Calculated properties

When Li2BiPO6 [P4/m] (at 6 GPa) is calculated with PBE, the density of states within about 0.2 eV of the Fermi energy is 0.379 states/eV per atom. When ordered Hf0.5Ti0.5N [No. 123] (at 6 GPa) is calculated with PBEsol, the lowest optical phonon frequency at Γ (imaginary shown as negative) is 212.2 cm⁻¹. We ran PBE on AlZn [No. 123] and found that its lowest optical phonon frequency at Γ (imaginary shown as negative) is 148.9 cm⁻¹. We ran PBEsol on CaMg2Al2 [No. 8] and found that its volume is 24 Å3/atom. When alpha-magnesium ((10-10) in-plane biaxial strain of -1.5%) is calculated with PBE, the volume is 22 Å3/atom. Measurements on unstrained Mg (P63/mmc) find a volume of 23.79 Å³/atom (diffraction). We ran r2SCAN on lutetium tantalate [No. 119] (remark: doubtful) and found that its effective mass of electrons is 0.52 mₑ. When GaAlO3 [No. 161] (-3% uniaxial deformation along [0001]) is calculated with revPBE+D3, the lowest optical phonon frequency at Γ (imaginary shown as negative) is 177.0 cm⁻¹. We ran PBEsol on PbAl2S4 [No. 66] ((001) in-plane biaxial strain of +1%) and found that its distance from aluminum to the furthest atom in its first coordination sphere is 2.298 Å and its strain perpendicular to the (001) plane is -0.693 %. We ran LDA on NbMoS4 [No. 187] ((0001) in-plane biaxial strain of +3%) (remark: without LO-TO splitting) and found that its ω_max(Γ) is 423 cm⁻¹. When lacunar spinel Mo4GaSe8 is calculated with PET-OMat-S (machine-learned potential), the volume is 21 Å3/atom. Experiment gives Mo4GaSe8 (F-43m) a volume of 20.20 Å³/atom (100 K, diffraction). We ran HSE06@PBE on alpha-cristobalite-like CO2 [P41212] and found that its calculated bandgap energy is 9.0 eV. We ran PBEsol on yavapaiite-type BaGeP2O8 [No. 12] (-1% uniaxial deformation along [100]) and found that its cell parameter a is 7.911 Å, its lattice constant b is 5.111 Å, its lattice constant c is 7.730 Å, its mass per unit volume is 4.266 g/cm3, its mean NN distance is 1.666 Å and its minimum first-shell coordination distance d_min of P is 1.522 Å.